We ran r²SCAN on Ti$_5$VRu$_4$ (P4/mmm) and found that its mean Bader effective charge Q$_B$ of Ti is 1.33 e, its mean Bader effective charge Q$_B$ of V is -0.48 e and its mean Bader effective charge Q$_B$ of Ru is -1.54 e.

When CaZrPd$_2$ (P4/mmm) is calculated with r²SCAN, the unscreened free-electron (Drude) plasma energy is 4.62 eV, the smallest eigenvalue of the unscreened plasma frequency tensor is 3.92 eV, the first (lowest) plasmon energy is 10.88 eV, the −ε′/ε″ (633 nm) is 0.45, the α$_s$ (opaque sample) is 42 % and the luminous transmittance T$_{lum}$ for a 10 nm thin film is 38 %.

We ran r²SCAN on Ca2PdPt3Ga4 (P-4m2) and found that its R at λ = 450 nm is 57 %, its R at λ = 550 nm is 67 %, its R at λ = 633 nm is 70 % and its R at λ = 650 nm is 70 %.

We ran r²SCAN + SOC on PbTe (Cm) and found that its magnitude of the valence-band spin splitting is 170 meV and its spin splitting of the conduction band is 560 meV.

We ran r²SCAN on In$_3$Sn (I4/mmm) and found that its mean Bader effective charge Q$_B$ of In is 0.05 e and its mean Bader effective charge Q$_B$ of Sn is -0.16 e.

We ran r²SCAN + SOC on GaPO4 (P21) and found that its E$_g$ (r2SCAN+SOC) is 5.40 eV. In the lab, GaPO4 (P3121) shows a band gap of 7.1 eV.

We ran r²SCAN on Pd$_9$GaSb$_2$ (P4/mmm) and found that its minimum palladium–gallium bond distance d$_{min}$ is 2.75 Å, its distance between nearest palladium atoms is 2.75 Å and its minimum palladium–antimony bond distance d$_{min}$ is 2.79 Å.

We ran r²SCAN+rVV10 on C14H13Cl2NO3 (P-1) and found that its carbon 2p occupation number per atom is 2.7, its normalized first moment of the occupied C 2p projected density of states about the VBM is -5.51 eV, its hydrogen 1s occupation number per atom is 0.6, its normalized first moment of the occupied H 1s projected density of states about the VBM is -5.70 eV, its oxygen 2p occupation number per atom is 4.4 and its normalized first moment of the occupied O 2p projected density of states about the VBM is -4.86 eV.